DFT results

[PBEsol] cubic boron arsenide, biaxial ε_∥ = +0.75%, (001) plane: compression modulus = 134 GPa [experimental value: unstrained BAs (cubic, F-43m): bulk modulus = 148 GPa]
[PET-OMAD-S (machine-learned potential)] In3P2As (space group P3m1): compression modulus = 61 GPa
[PBEsol] Sn3Si5 (space group P-4m2): compression modulus = 68 GPa
[PET-OMAD-S (machine-learned potential)] Zn2CaP2 (space group P-3m1): compression modulus = 72 GPa
[PBEsol] TiSiC2 (space group P-4m2), -1% biaxial strain in the (110) plane: compression modulus = 199 GPa
[PBEsol] Sc3ZrN4 (space group Pm-3m): compression modulus = 232 GPa
[PET-OMAD-S (machine-learned potential)] In3AlSb4 (space group P-4m2): compression modulus = 43 GPa
[PBEsol] hcp hafnium (space group P63/mmc): compression modulus = 115 GPa [experimental value: bulk modulus = 109 GPa]
[PET-OMAD-S (machine-learned potential)] Hf2YB6 (space group R-3m): compression modulus = 208 GPa
[MACE-MPA-0 (machine-learned potential)] Ru2GeTa (space group P4/mmm) (remark: doubtful: the cell is unstable against strain in DFT): compression modulus = 250 GPa
[PBEsol] WRu2Ag (space group Fm-3m): compression modulus = 277 GPa
[PET-OMAD-S (machine-learned potential)] rhodium metal (Rh): compression modulus = 275 GPa [experimental value: bulk modulus = 282 GPa (298 K)]